Simulation summary

crystal; symmetry; system; functional; remark; result; measured
SiO2; C2/c; -4.5% uniaxial strain along [010]; GLLB-SC; -; calculated min. direct gap 10.00 eV; unstrained SiO2 (P42/mnm): optical gap = 8.75 eV (single crystal, 290 K, optical absorption threshold)
C49 TiSi₂; -; -; PBE; -; "DOS within ~0.2 eV of E_F 0.271 states/eV per atom; direction-averaged ω_p 3.109 eV; ρ_0λ averaged over transport directions 24.61 10⁻¹⁶ Ω m²"; TiSi2 (Fddd): plasma energy = 4.2 eV (optical)
WMoRuO9; P4mm; -1% biaxial strain in the (110) plane; PBEsol; -; "strain-induced change in total energy 3.780 meV atom⁻¹; mean in-plane normal stress in the tension-positive convention -4.307 GPa"; -
RuIr₃Ni₂Si₃; P3m1, no. 156; -; MACE-MPA-0 (machine-learned potential); -; ΔH_f -0.18 eV atom⁻¹; -
Nb₂CN; P3̄m1, no. 164; -1% biaxial strain in the (0001) plane; PET-OMat-S (machine-learned potential); without LO-TO splitting; highest-frequency Γ mode without LO–TO splitting 694 cm⁻¹; -
K₄OI₂; I4/mmm, no. 139; +1% biaxial strain in the (100) plane; PBE; doubtful: the differences between the cells may be largely numerical noise or rounding; hole effective mass m_h* harmonically averaged over directions 1.734 m0; -
fluorite-type ScH₂; Fm3̄m, no. 225; +2% biaxial strain in the (001) plane; PET-OMAD-S (machine-learned potential); -; "strain-induced change in total energy 3.506 meV atom⁻¹; mean in-plane normal stress in the tension-positive convention 3.115 GPa"; -
CoRu; Pm3̄m, no. 221; -; PBE; -; net spin moment 0.84 μ_B/atom; -
ordered GeSe₀.₅S₀.₅; Pmc2₁, no. 26; -; PET-OMAD-S (machine-learned potential); doubtful: it includes the strain energy of another functional's geometry; ΔH_f -0.26 eV atom⁻¹; -
Ti₂VCN₂; P3̄m1, no. 164; -0.8% uniaxial strain along [0001]; PET-MAD-S 1.6 (machine-learned potential); -; volume 9.4 Å³ per atom; -
ecandrewsite (ZnTiO₃); -; +1.2% biaxial strain in the (11-20) plane; PBEsol; -; volume 10.4 Å³ per atom; -
MnAuAl₄; I422, no. 97; +1.5% uniaxial strain along [001], other dimensions held; PBE; -; net spin moment 0.36 μ_B/atom; -
ScBiO3; R3c; -; LDA; doubtful: it includes the strain energy of another functional's geometry; ΔH_f -2.57 eV atom⁻¹; -
Ba₂ZrPbO₆; P4/mmm, no. 123; -; SevenNet-l3i5 (machine-learned potential); -; elastic constant C44 67.65 GPa; -
Rb2SbBr6; Fm-3m; -3% biaxial strain in the (001) plane; r2SCAN; -; calculated electronic band gap 0.00 eV; -
CSiO₄; P6̄m2, no. 187; -; LDA; -; lowest optical phonon frequency at Γ (imaginary shown as negative) -283.9 cm⁻¹; -
La₃Al; Pm3̄m, no. 221; on the lattice of La3In; PBEsol; -; bulk elastic modulus 36 GPa; -
Sr2SnZrO6; Pmm2; -; PBEsol; -; volume 13.8 Å³ per atom; -
Cr₃Au₄Cu₆; P6₃/mmc, no. 194; -; PBE; -; volume 14.3 Å³ per atom; -
ordered Hg₀.₂Zn₀.₈Te; I4̄m2, no. 119; -; SevenNet-l3i5 (machine-learned potential); -; lowest optical phonon frequency at Γ (imaginary shown as negative) 26.58 cm⁻¹; -
TiZrVSi₆; P2, no. 3; -; PET-OMat-S (machine-learned potential); -; volume 14.6 Å³ per atom; -
3R-CaGe₂; R3̄m, no. 166; -; PBEsol; -; "product of resistivity and electron mean free path in the ab plane 61.88 10⁻¹⁶ Ω m²; out-of-plane (c-axis) ρλ product 40.16 10⁻¹⁶ Ω m²"; -
Sn₄CSi₃; Pmm2, no. 25; -; LDA; -; ΔH_f 0.44 eV atom⁻¹; -
LaTi₂TaO₈; I4̄m2, no. 119; -; MACE-MPA-0 (machine-learned potential); -; elastic constant C44 0.49 GPa; -